compound	space group	case	method	remark	result	lab value
silicon(IV) oxide(010) slab	Pna2_1, orthorhombic	7.1 Å thick	GGA-PBEsol	-	electron affinity 4.4 eV	SiO2 (amorphous): electron affinity 0.9 eV (298 K)
RbZrFeAs2	I-4m2	-	WC	doubtful: it includes the strain energy of another functional's geometry	formation energy -0.5 eV per atom	-
cubic zinc monosulfide	-	Cl_S, substituted fraction x = 1/16	SevenNet-0 (machine-learned potential)	-	substitution energy 0.1 eV	-
In2AlAs3(100) slab	I-4m2, tetragonal	4.3 Å thick	GGA-PBE	-	electron affinity 3.6 eV	-
calcium pernitride(100) slab	I4/mmm, tetragonal	7.1 Å thick	GGA-PBEsol	-	work function 2.5 eV	-
SrMg2 Laves phase(10-10) slab	-	11.2 Å thick	GGA-PBE	-	density of states within about 0.2 eV of the Fermi level 0.905 states/eV per atom	-
Si3Ge	P-4m2, tetragonal	-	GGA-PBE	-	density 3.076 g/cm³; mean distance to the nearest neighbour 2.386 Å; mean distance from Ge to its 4 nearest neighbours 2.415 Å; mean distance from Si to its 4 nearest neighbours 2.390 Å	-
ThAg2(10-11) slab	P6/mmm, hexagonal	10.3 Å thick	GGA-PBEsol	-	work function 3.6 eV	-
Ge3N4	I-43d	neutral Ge interstitial, 28-atom cell	HSE	-	calculated widest gap near the Fermi level 1.131 eV; calculated gap between filled and empty levels 1.131 eV	-
aluminium orthophosphate	I-4, tetragonal	-	HSE06@PBE	-	calculated smallest direct gap 7.556 eV	-
titanium disulphide	I4_1/amd, tetragonal	Nb_Ti, substituted fraction x = 1/8	PET-OMat-S (machine-learned potential)	-	substitution energy 0.9 eV	-
marcasite-type ruthenium diphosphide(010) slab	-	11.7 Å thick	GGA-PBE	-	ionization energy 5.4 eV	-
MgTe	F-43m	(110) surface, 6.9 Å film	HSE	-	calculated band gap 3.1 eV	bulk MgTe (F-43m): band gap 3.6 eV
AgCu2Sn	Cmcm	(001) surface, 11.0 Å film	GGA-PBEsol	-	mean distance to the nearest neighbour 2.675 Å; distance between the film's outermost nuclei 9.184 Å; shortest distance between two atoms 2.635 Å	-
InGa2Al2P5	Imm2, orthorhombic	Si_Al (site 2 of 2), x_Si = 25%	GGA-PBE	-	calculated widest gap near the Fermi level 1.000 eV; calculated gap between filled and empty levels 0.000 eV	-
MgIn3(100) slab	I4/mmm, tetragonal	6.9 Å thick	GGA-PBE	-	density of states within about 0.2 eV of the Fermi level 0.571 states/eV per atom	-